Calculated properties

| Formula | Symmetry | System | Functional | Remark | Result | measured |
|---|---|---|---|---|---|---|
| cubic ZrIrCoAl | F-43m | - | HSE06 | - | volume 15 A^3/atom | - |
| monoclinic Sn3PbCl8 | Cm | - | mBJ | - | calculated electronic band gap 3.8 eV | - |
| monoclinic CsK2In2I5 | C2/m | - | PET-MAD-S 1.6 (machine-learned potential) | - | formation energy -1.3 eV/atom | - |
| orthorhombic NiAgC4N4 | Cmcm | - | rVV10 | - | formation energy 0.4 eV/atom | - |
| Ta3Pt | Pm-3n | - | PBEsol | without LO-TO splitting | highest Γ-point phonon frequency 233 cm⁻¹ | - |
| CsRbCaCl4 | I4mm | +1.2% biaxial strain in the (001) plane | PBEsol | - | mean clamped-ion dielectric constant 2.570; directionally averaged long-wavelength refractive index 1.603; signed birefringence (nε − nω) 0.006 | - |
| Cd3HgTl4Cl4 | I-42m | +1.2% biaxial strain in the (001) plane | r2SCAN | - | lowest ω_opt(Γ) (< 0 if imaginary) 10.52 cm⁻¹ | - |
| Sc3In2N5 | Immm | - | PET-OMAD-S (machine-learned potential) | - | G_Hill 113.6 GPa; Young's modulus (Voigt–Reuss–Hill average) 283.9 GPa; Poisson's ratio νH in the Hill approximation 0.249; longitudinal wave speed cL in a polycrystal 7.433 km/s; transverse wave speed cT in a polycrystalline solid 4.294 km/s; Debye temperature from elastic wave velocities 624.9 K | - |
| triclinic Sr2WCO6 | P-1 | - | PBEsol | doubtful | conduction-band effective mass 0.36 m_e | - |
| hexagonal Lu | P6_3/mmc | - | r2SCAN | - | resistivity ρ at 300 K 51 μΩ cm | resistivity = 58.2 μΩ cm (hcp, 298 K) |
| rhombohedral In2Al3As2Sb3 | R3m | -3% biaxial strain in the (0001) plane | SevenNet-0 (machine-learned potential) | - | lowest ω_opt(Γ) (< 0 if imaginary) 28.52 cm⁻¹ | - |
| orthorhombic MgCuAl | Cmcm | - | PBEsol | - | volume 16 A^3/atom | - |
| cubic IrRhCdPb | F-43m | on the lattice of IrRhCdGa | LDA+SOC | - | lowest ω_opt(Γ) (< 0 if imaginary) 162.1 cm⁻¹ | - |
| AgHg2GaTe4 | I-42m | - | PET-OMAD-S+D3(BJ) (machine-learned potential) | - | lowest ω_opt(Γ) (< 0 if imaginary) 16.56 cm⁻¹ | - |
| Co3NiSi2 | P-4m2 | - | r2SCAN+rVV10 | - | volume 12 A^3/atom | - |
| tetragonal CrMoNi8 | P4/m | - | HSE06 | - | calculated electronic band gap 0.0 eV | - |
| tetragonal Ca2AuAl7 | P-4m2 | - | OFR2 | - | volume 20 A^3/atom | - |
| Y4Te3Se4 | C2/m | - | TM | - | formation energy -1.7 eV/atom | - |
| tetragonal WMoRh2 | I4/mmm | - | LDA | - | electronic density of states near the Fermi level (within about 0.2 eV) 0.495 states/eV per atom; Fermi velocity averaged over the Fermi surface 7.084 10⁵ m/s | - |
| SrSe2 | C2/c | - | AM05 | - | calculated electronic band gap 0.2 eV | - |
| rhombohedral NaLaIn2I6 | R3 | - | PBEsol | - | volume 43 A^3/atom | - |
| tetragonal Ti3NbIn2 | P4/mmm | at 10 GPa | SOGGA11 | without LO-TO splitting | highest Γ-point phonon frequency 259 cm⁻¹ | - |
| tetragonal Li2TlAsO4 | I-42m | - | MVS | - | calculated electronic band gap 3.0 eV | - |
| orthorhombic CaO | Cmcm | - | OFR2 | - | volume 15 A^3/atom | CaO (Fm-3m): volume = 13.92 Å³/atom (300 K, diffraction) |